According to SevenNet-0 (machine-learned potential), Ru (+0.75% uniaxial deformation along [11-20]) has a cell volume per atom of 14.0 Å³ per atom. Experimentally, unstrained Ru (P63/mmc) has a volume of 13.55 Å³/atom (diffraction).
According to DFT-PBEsol, YPtAlGe (space group Cmcm) has a cell volume per atom of 19.0 Å³ per atom.
According to DFT (LDA), hexagonal MnB2 (space group P6/mmm) has a cell volume per atom of 7.2 Å³ per atom. Experiment gives it a volume of 7.92 Å³/atom (diffraction).
According to DFT-r2SCAN, orthorhombic ordered Mg0.5Zn0.5In2O4 (space group Amm2) has a cell volume per atom of 11.7 Å³ per atom.
According to DFT-r2SCAN, SnCdSSe (space group P2/m) (-1.6% biaxial strain in the (001) plane) has a cell volume per atom of 23.5 Å³ per atom.
According to r²SCAN+rVV10, orthorhombic ScAlGe (space group Cmcm) has a cell volume per atom of 17.7 Å³ per atom.
At the PET-OMat-S (machine-learned potential) level, Ti3Pd2PtGe2Si (space group Amm2) (+2% uniaxial strain along [001]) shows a cell volume per atom of 15.6 Å³ per atom.
According to DFT-HSE06, monoclinic CsZn2I5 (space group C2) has a cell volume per atom of 45.2 Å³ per atom.
According to HSE12s, tetragonal CaIr2In7 (space group I4/mmm) has a cell volume per atom of 22.8 Å³ per atom.
At the DFT-PBEsol level, rhombohedral AgIn2Br7 (space group R-3m) shows a cell volume per atom of 28.7 Å³ per atom.
According to GFN1-xTB (tight binding), rhombohedral Bi3SbTe6 (space group R-3m) (R-3m atomic arrangement with 0% mixed pairs) has a cell volume per atom of 30.3 Å³ per atom.
At the MACE-MPA-0 (machine-learned potential) level, monoclinic CO2 (space group Cc) shows a cell volume per atom of 8.3 Å³ per atom. Measurements on CO2 (Pa-3) find a volume of 14.82 Å³/atom (150 K, diffraction).
At the MACE-MPA-0 (machine-learned potential) level, Zr2Al3Ga (space group Fmmm) shows a cell volume per atom of 17.6 Å³ per atom.
According to DFT-PBEsol, orthorhombic TiTaCu5Pt (space group Pmm2) has a cell volume per atom of 13.4 Å³ per atom.
According to DFT-PBEsol, hexagonal ordered W0.4Mo0.6N (space group P-6m2) has a cell volume per atom of 10.0 Å³ per atom.
At the DFT-PBEsol level, monoclinic Sr2MgNbO6 (space group C2/m) shows a cell volume per atom of 12.7 Å³ per atom.
At the DFT-PBEsol level, Mn2FePtNi4Pd4 (space group P1) shows a cell volume per atom of 12.8 Å³ per atom.
At the DFT-PBEsol level, monoclinic Ba3IrO6 (space group C2/m) (-2.4% (010) biaxial strain) shows a cell volume per atom of 16.1 Å³ per atom.
According to PET-MAD-S 1.6 (machine-learned potential), rutile-type TaO2 (-1.2% (110) biaxial strain) has a cell volume per atom of 11.5 Å³ per atom. As measured, unstrained TaO2 (I41/a) has a volume of 11.31 Å³/atom (diffraction).
At the DFT-PBEsol level, cubic V2CrMn (space group Fm-3m) shows a cell volume per atom of 11.7 Å³ per atom.
At the r²SCAN+SOC level, hexagonal CaInSn (space group P63/mmc) shows a cell volume per atom of 26.9 Å³ per atom.
At the MACE-MPA-0 (machine-learned potential) level, Cu6Pd2Sn3Sb (space group Pmm2) shows a cell volume per atom of 17.8 Å³ per atom.
According to DFT-HSE06, orthorhombic SrCuO2 (-2% uniaxial deformation along [010]) has a cell volume per atom of 13.8 Å³ per atom.
According to DFT-r2SCAN, tetragonal Y4FeNi3 (space group I4/mmm) has a cell volume per atom of 18.9 Å³ per atom.
According to PBE0, K2HgSiTe4 (space group I-42m) (+1.5% uniaxial strain along [001]) has a cell volume per atom of 34.2 Å³ per atom.
At the OFR2 level, trigonal Ru2BiO6 (space group P-31m) (+2% (0001) biaxial strain) shows a cell volume per atom of 12.5 Å³ per atom.
According to rMS-RPBEl, trigonal SrPbCu2As2 (space group P-3m1) has a cell volume per atom of 22.1 Å³ per atom.
At the DFT-HSE06 level, rhombohedral RaPtCl6 (space group R-3m) (+1.5% (0001) biaxial strain) shows a cell volume per atom of 28.3 Å³ per atom.
According to DFT-PBEsol, SnPTe3 (space group P21/m) has a cell volume per atom of 28.9 Å³ per atom.
According to DFT-PBEsol, triclinic ZnGa2S2TeSe (space group P1) (+1.6% uniaxial deformation along [001]) has a cell volume per atom of 23.8 Å³ per atom.
At the DFT-PBEsol level, trigonal AlB5N6 (space group P3m1) shows a cell volume per atom of 6.6 Å³ per atom.
According to SCAN+rVV10, tetragonal Nb2MoRu (space group P4/mmm) has a cell volume per atom of 16.0 Å³ per atom.